Calculated properties

Compound & Symmetry & Theory & Volume [Å^3/atom] & measured \\
\hline
VCr$_4$MnS$_8$ & P2/m & HSE & 17.5 & - \\
BaCaThO4 & Pmc21 & r²SCAN & 17.3 & - \\
CoScH$_6$ & R-3m & GGA-PBEsol & 6.5 & - \\
Ba$_3$GeSi$_2$O$_9$ & Cm & r²SCAN & 17.4 & - \\
Mn$_4$LiO$_8$ & P2/m & r²SCAN+U & 9.8 & Mn4LiO8 (P213): volume 10.42 Å³/atom (293 K, diffraction) \\
SbH$_2$AsO$_6$ & P1 & r²SCAN+rVV10 & 10.2 & - \\
CdLaAsO & P4/nmm & r²SCAN & 20.8 & - \\
TiFe$_8$Mn$_2$K$_2$O$_{17}$ & R-3m & r²SCAN+U & 12.4 & - \\